First-principles data

We ran RPBE on monoclinic Li2TaNbO6 (C2/m) (remark: doubtful: it includes the strain energy of another functional's geometry) and found that its ΔE_f is -2.5 eV/atom.
When tetragonal Ba3HfTi2O9 (P4mm) is calculated with DFT (PBE), the unit-cell edge length a is 4.096 Å, the c is 12.33 Å, the density ρ is 6.665 g/cc, the mean nearest-neighbour (NN) spacing is 2.165 Å, the d_min(O–first shell) is 1.875 Å and the longest O–neighbour distance in the first coordination sphere is 2.107 Å.
When hexagonal TaAs (P63mc) is calculated with DFT (PBEsol), the ΔE_f is 0.2 eV/atom.
We ran DFT-LDA on monoclinic Cu2ScAlO4 (P2/m) and found that its average volume per atom is 11 Å³/atom.
We ran PET-OMat-S (machine-learned potential) on tetragonal Cs2AuLuI6 (P4/mmm) and found that its bulk elastic modulus is 11 GPa.
When monoclinic Sn2PtS5Se (Cm) (under biaxial strain of +3% in the (100) plane) is calculated with PBE+D3(BJ), the unit-cell edge length a is 18.73 Å, the unit-cell edge length b is 3.788 Å, the c is 5.712 Å, the density ρ is 5.505 g/cc, the mean nearest-neighbour (NN) spacing is 2.474 Å and the d_min(S–first shell) is 2.388 Å.
We ran DFT (PBE) on TiSiO4 (Cmmm) (on the lattice of HfSiO4) and found that its computed direct gap E_g,dir is 0.950 eV.
When NbO2 (I41/amd) (+1% uniaxial strain along [110]) is calculated with rev-vdW-DF2, the density of states within about 0.2 eV of the Fermi energy is 0.252 states/eV per atom.
In experiments on unstrained SnS (Pnma), the volume is 24.54 Å³/atom (diffraction). When beta-SnS (Cmcm) (-1.5% biaxial strain in the (100) plane) is calculated with DFT (PBEsol), the average volume per atom is 23 Å³/atom.
We ran MACE-MPA-0 (machine-learned potential) on tetragonal Al4P2AsSb (P-42m) (-1.2% [110] uniaxial strain) and found that its average volume per atom is 23 Å³/atom.
We ran WC on orthorhombic MnCo2NiAl4 (Pmmm) (P4/mmm ordering) and found that its density of states within about 0.4 eV of the Fermi energy is 0.553 states/eV per atom, its spin polarization around the Fermi energy is -25.51 % and its maximum spin magnetic moment on a single atom is 1.404 μB.
We ran r2SCAN meta-GGA on Ti2ZrN3 (P2/m) and found that its ΔE_f is -1.9 eV/atom.
When Bi2TiCoO6 (Fm-3m) is calculated with DFT (PBEsol), the ΔE_f is -1.6 eV/atom.
When a sheet of GeSSe (using the SnSSe cell parameters) is calculated with HSE06 hybrid DFT (remark: doubtful), the ionization potential (IP) is 7.2 eV.
When tetragonal Nb2Ti3N5 (I4/mmm) (+1% [100] uniaxial strain) is calculated with r2SCAN meta-GGA, the density of states within about 0.2 eV of the Fermi energy is 0.444 states/eV per atom, the strain energy per atom is 1.264 meV per atom and the uniaxial tensile stress (negative in compression) is 4.159 GPa.
We ran DFT (PBE) on monoclinic ordered Mg0.25Zn0.75O (Cc) (remark: doubtful: it includes the strain energy of another functional's geometry) and found that its relative energy vs. the Cm ordering with 42% heteroatomic pairs is 0.099 meV per atom.
We ran PET-OMat-S (machine-learned potential) on CoNiSi4 (P4/mmm) and found that its softest optical mode frequency at q = 0 (negative if unstable) is 161.9 cm-1.
When trigonal Cd2AsBr (P3m1) is calculated with r²SCAN+rVV10 (remark: doubtful: the cell is unstable against strain in DFT), the modulus of rigidity (Hill average) is 5.30 GPa, the VRH-averaged elastic modulus E is 15.09 GPa, the c11 is 56.09 GPa, the c12 is 51.07 GPa, the c13 is 15.44 GPa and the c33 is 39.05 GPa.
When hexagonal CaAgAs (P63/mmc) (+1% [11-20] uniaxial strain) is calculated with DFT (PBEsol), the strain energy per atom is 0.510 meV per atom and the uniaxial tensile stress (negative in compression) is 0.931 GPa.
When cubic InBaH3 (Pm-3m) (using the LiBaH3 cell parameters) is calculated with DFT (PBEsol) (remark: without LO-TO splitting), the highest Γ-point phonon frequency is 953 cm-1.
When orthorhombic W2MoSi6 (C222) (-1.5% [001] uniaxial strain, lateral dimensions fixed) is calculated with MACE-MPA-0 (machine-learned potential), the strain energy per atom is 5.116 meV per atom and the uniaxial tensile stress (negative in compression) is -8.330 GPa.
When monoclinic Sr2LaMn3O9 (C2/m) is calculated with PBE+U, the ΔE_f is -2.7 eV/atom.
We ran DFT-LDA on tetragonal WO3 (P4/nmm) (under biaxial strain of -1.6% in the (001) plane) and found that its strain energy per atom is 11.26 meV per atom and its average in-plane stress (tensile positive) is -7.635 GPa.
When trigonal Ge2SbGaTe5 (P3m1) (under biaxial strain of -1.6% in the (0001) plane) is calculated with rev-vdW-DF2, the average in-plane stress (tensile positive) is -1.177 GPa.
We ran r2SCAN meta-GGA on PbSnF2I2 (P4mm) and found that its mean nearest-neighbour (NN) spacing is 2.798 Å, its unit-cell edge length a is 4.174 Å and its average distance from the I site to its 13 nearest neighbors is 3.782 Å.
We ran DFT (PBEsol) on orthorhombic HfNbN2 (Imma) and found that its longest Nb–neighbour distance in the first coordination sphere is 2.239 Å.
We ran DFT (PBEsol) on trigonal Cu2GaAlO4 (P-3m1) (under biaxial strain of -1% in the (0001) plane) and found that its strain energy per atom is 2.298 meV per atom and its average in-plane stress (tensile positive) is -3.257 GPa.
We ran r2SCAN meta-GGA on monoclinic ordered Ga0.2Al0.8As (Cm) and found that its unit-cell edge length a is 13.31 Å, its unit-cell edge length b is 4.017 Å, its c is 9.829 Å, its density ρ is 4.011 g/cc, its mean nearest-neighbour (NN) spacing is 2.457 Å and its angle between the a and c axes of the conventional cell is 119.5 °.
When a sheet of WSeTe (on the lattice of TiSeTe) is calculated with HSE06 hybrid DFT, the conduction band minimum below the vacuum level is 4.3 eV.
When Pb2WO5 (C2/m) is calculated with DFT (PBE) (remark: doubtful: it includes the strain energy of another functional's geometry), the ΔE_f is -1.7 eV/atom.
When hexagonal NiSi (P63/mmc) is calculated with DFT (PBE), the density of states within about 0.2 eV of the Fermi energy is 0.500 states/eV per atom, the avg. Fermi velocity v_F is 6.835 10⁵ m/s and the ΔE relative to Pnma is 480.1 meV per atom.
In experiments on GaP (F-43m), the bulk modulus is 88.7 GPa (zincblende). We ran GFN1-xTB (tight binding) on GaP and found that its bulk elastic modulus is 69 GPa.